Calculated properties

| Compound | Space group | experiment | Theory | Result |
|---|---|---|---|---|
| Rb2RhF5 | No. 123 | - | DFT (r2SCAN) | mean Bader charge (Rb) 0.92 e; mean Bader charge (Rh) 1.66 e; mean Bader charge (F) -0.70 e |
| stannite Cu2MnSnS4 | No. 121 | Néel temperature 8.8 K (for Mn, of the Mn moments, by neutron diffraction and magnetic susceptibility, on a single crystal), Curie-Weiss temperature -25 K (for Mn, from the magnetic susceptibility, on a single crystal) | DFT (r2SCAN) | Neel temperature 15 K; mean field temperature 32 K; Curie Weiss temperature -55 K |
| Ba2Ru7O18 | No. 2 | - | DFT (r2SCAN) | hole mass (at 10° from b) 7.4 m_e; hole mass (at 11° from the normal to the bc plane) 13 m_e; hole mass (at 10° from the normal to the ab plane) 22 m_e |
| Sr4Rh | Cmce | - | r2SCAN+rVV10 | colour CIELAB (L*) 77; colour CIELAB (a*) 1; colour CIELAB (b*) 5; colour CIELAB (C*) 5 |
| C10H8CaCuO11 | No. 15 | - | r2SCAN+rVV10 | electrons per atom (filled shells, Cu 3d) 9.2; band centre from the valence band top (filled shells, Cu 3d) -1.67 eV; electrons per atom (filled shells, H 1s) 0.4; band centre from the valence band top (filled shells, H 1s) -7.01 eV; electrons per atom (filled shells, C 2p) 2.4; band centre from the valence band top (filled shells, C 2p) -5.43 eV |
| Sr2Pd3Ag | No. 166 | - | DFT (r2SCAN) | plasma frequency 3.93 eV; rms Fermi velocity 5.75 ×10⁵ m/s; resistivity times mean free path 19.6 ×10⁻¹⁶ Ω m²; lowest plasma frequency 3.79 eV; highest plasma frequency 4.20 eV; resistivity times mean free path along best axis 17.4 ×10⁻¹⁶ Ω m² |
| HfTeO5 | No. 15 | - | DFT (r2SCAN) | electron density of states mass 0.63 m_e; effective density of conduction states at 300 K 1.2e+19 per cm³; distance to the next conduction band 1.93 eV; hole mass 2.1 m_e; hole density of states mass 2.3 m_e; effective density of valence states at 300 K 8.5e+19 per cm³ |
| La4IrPt | No. 15 | - | DFT (r2SCAN) | nearest neighbours (La–Ir) 2.75 Å; nearest neighbours (La–Pt) 2.86 Å |
| Ir5PtAl6 | No. 65 | - | DFT (r2SCAN) | elastic constant (C11) 397 GPa; elastic constant (C12) 153 GPa; elastic constant (C13) 196 GPa; elastic constant (C22) 397 GPa; elastic constant (C23) 196 GPa; elastic constant (C33) 294 GPa |
| Li6I5Br | C2/m | - | r2SCAN + spin-orbit coupling | valence spin splitting 0.00 meV; valence spin splitting coefficient α 0.00 eV Å; conduction spin splitting 0.00 meV; conduction spin splitting coefficient α 0.00 eV Å |
| CaAl12Si4O27 | No. 147 | - | DFT (r2SCAN) | shear modulus 141 GPa; Young's modulus 351 GPa; Poisson ratio 0.24; density 3.87 g/cm³; hydrostatic bulk modulus 225 GPa; universal anisotropy index 0.01 |
| CuZnAuF6 | No. 15 | - | DFT (r2SCAN) | field gradient Vzz (Cu) -19.4 ×10²¹ V/m²; field gradient's asymmetry (Cu) 0.05; quadrupole coupling size (Cu) 103 MHz; highest NQR line (Cu) 51.6 MHz; field gradient Vzz (Zn) 5.18 ×10²¹ V/m²; field gradient's asymmetry (Zn) 0.34 |
| HfZr2NiAg2Al3 | No. 38 | - | DFT (r2SCAN) | reflectance (450 nm) 46 %; reflectance (550 nm) 51 %; reflectance (633 nm) 53 %; reflectance (650 nm) 54 % |
| Y2Ir4GaGe3 | No. 115 | - | DFT (r2SCAN) | plasma frequency 3.90 eV; rms Fermi velocity 4.31 ×10⁵ m/s; resistivity times mean free path 15.4 ×10⁻¹⁶ Ω m²; lowest plasma frequency 2.87 eV; highest plasma frequency 4.33 eV; resistivity times mean free path along best axis 13.2 ×10⁻¹⁶ Ω m² |
| RhPd2In3 | P4/mmm | - | DFT (r2SCAN) | electrons per atom (filled shells, In 5p) 2.0; band centre from the Fermi level (filled shells, In 5p) -4.04 eV |
| Dy2HfS5 | No. 62 | - | DFT (r2SCAN) | elastic constant (C11) 137 GPa; elastic constant (C12) 70.9 GPa; elastic constant (C13) 57.1 GPa; elastic constant (C22) 179 GPa; elastic constant (C23) 61.8 GPa; elastic constant (C33) 156 GPa |